Task: estimate the PBEsol result for HfO2 (space group P42/nmc) (-1.2% biaxial strain in the (100) plane).
Answer: cell volume per atom 10.6 A^3/atom
Experiment gives unstrained HfO2 (P21/c) a volume of 11.53 Å³/atom (diffraction).

Task: estimate the PBEsol result for TaNbW2 (space group C2/m).
Answer: electronic density of states near the Fermi level (within about 0.2 eV) 0.678 states/eV per atom, Fermi velocity averaged over the Fermi surface 6.600 10⁵ m/s, polarization-averaged intraband plasma energy 7.940 eV and product of resistivity and electron mean free path, averaged over directions 6.588 10⁻¹⁶ Ω m²

Task: estimate the PBE+D3(BJ) result for SnZnO<sub>2</sub> (space group P4mm, #99) (remark: doubtful: the cell is unstable against strain in DFT).
Answer: elastic stiffness constant C<sub>11</sub> 90.49 GPa, elastic stiffness constant C<sub>12</sub> 83.88 GPa, elastic stiffness constant C<sub>13</sub> 9.56 GPa, elastic stiffness constant C<sub>33</sub> 20.32 GPa and elastic stiffness constant C<sub>44</sub> -5.16 GPa

Q: What does GW (G₀W₀@PBE) give for ordered Mg<sub>0.5</sub>Zn<sub>0.5</sub>O (space group P3m1, #156) (10 GPa)?
A: The calculated minimum direct band gap is 3.741 eV.
In the lab, Mg0.5Zn0.5O (alloy, P63mc) shows a band gap of 4.5 eV (film).

Q: What does ADP (force field) give for Nb<sub>5</sub>Zr (space group P2/m, #10) (remark: without LO-TO splitting)?
A: The top zone-centre optical mode is 185 cm^-1.

Q: What does TPSS give for TaScGeO (space group P-6m2, #187)?
A: The electronic density of states near the Fermi level (within about 0.2 eV) is 0.746 states/eV per atom.

Task: estimate the PET-OMat-S (machine-learned potential) result for Ac<sub>3</sub>Ge (space group P6<sub>3</sub>/mmc, #194).
Answer: ΔE<sub>f</sub> -0.16 eV/atom

Task: estimate the PBE+U result for MnSr<sub>2</sub>As<sub>2</sub>O<sub>9</sub> (space group C2/c, #15).
Answer: unit-cell edge length a 7.569 Å, length of lattice vector b 16.39 Å, c 6.967 Å and angle β between the conventional lattice vectors a and c 120.7 deg